Calculated properties

Calculations on BiOF [R-3m] with HSE06+D3(BJ) yield a calculated direct gap E$_{g}$,dir of 4.218 eV. Experiment gives BiOF (P4/nmm) a band gap of 3.93 eV (powder, diffuse reflectance).
With BEEF-vdW, we obtain for Zn$_{2}$IrSc$_{3}$ [I4/mmm] (-1% biaxial strain in the (001) plane) a density of states within about 0.4 eV of the Fermi energy of 0.619 states/eV per atom.
Calculations on Au$_{2}$Cs$_{4}$AsP [Amm2] with PBEsol yield a harmonic average of the effective mass of holes over crystal directions of 0.757 m_0.
Calculations on Hf$_{4}$C$_{3}$O [R-3m] with HSE06 yield an E$_{f}$ of -1.45 eV/atom.
Calculations on Sn$_{3}$TiSSe$_{7}$ [P3m1] with r2SCAN+D3(BJ) yield an average volume per atom of 24.8 A^3/atom.
Calculations on MgCoMn$_{2}$ [F-43m] with SOGGA (remark: not the ground state) yield a bulk modulus B$_{0}$ of 132 GPa.
With HSE06, we obtain for CuAgGa4As2Te4 [C222] (at 4 GPa) a calculated direct gap E$_{g}$,dir of 1.015 eV.
Calculations on BiPtS [P2$_{1}$3] with HSE06 yield a wavenumber of the lowest-lying optical phonon at the Brillouin zone centre (negative if imaginary) of 57.12 cm^-1.
With AM05, we obtain for GaFe$_{4}$Ti$_{3}$ [P4/mmm] (remark: doubtful: it includes the strain energy of another functional's geometry) an E$_{f}$ of -0.42 eV/atom.
Calculations on BiLaZn$_{2}$O$_{6}$ [R-3] with HSE06 yield a calculated energy gap of 3.46 eV.
With PBEsol, we obtain for Cu$_{2}$Mg$_{2}$CsAs$_{3}$ [Pmmm] (at 0.5 GPa) an average volume per atom of 22.4 A^3/atom.
Calculations on WIr3Co2 [C2/m] (-1.5% uniaxial strain along [001]) with PBEsol yield a cell length a of 8.726 angstrom, a lattice constant b of 2.690 angstrom, a c-axis length of 7.362 angstrom, a theoretical density of 18.49 g/cm3, a nearest-neighbor distance averaged over all atoms of 2.603 angstrom and a shortest Ir–X distance (X in the first shell) of 2.584 angstrom.